Computed values

DFT-PBEsol gives trigonal Ga4NAs3 in P3m1, trigonal a volume per atom of 19.8 Å^3/atom.

PET-OMat-S (machine-learned potential) gives cubic WNi2Al in Fm-3m, cubic a volume per atom of 12.9 Å^3/atom.

Stillinger-Weber (force field) predicts that rhombohedral ordered ZnS0.6Se0.4 in R3m, rhombohedral has a volume per atom of 21.0 Å^3/atom.

SevenNet-l3i5 (machine-learned potential) predicts that tetragonal PbTi2SnO6 in P4/mmm, tetragonal has a volume per atom of 12.5 Å^3/atom.

DFT (r2SCAN) gives monoclinic TiCu3O4 in P2/m, monoclinic (at 3 GPa) a volume per atom of 11.2 Å^3/atom.

SevenNet-l3i5 (machine-learned potential) gives defect chalcopyrite CdAl2Te4 a volume per atom of 33.9 Å^3/atom.

DFT-PBEsol gives orthorhombic Ta3WO8 in Immm, orthorhombic (at 20 GPa) a volume per atom of 10.8 Å^3/atom.

WC gives cubic dimagnesium stannide (at 6 GPa) a volume per atom of 23.3 Å^3/atom. When Mg2Sn (Fm-3m) at ambient pressure is measured, the volume is 25.73 Å³/atom (diffraction).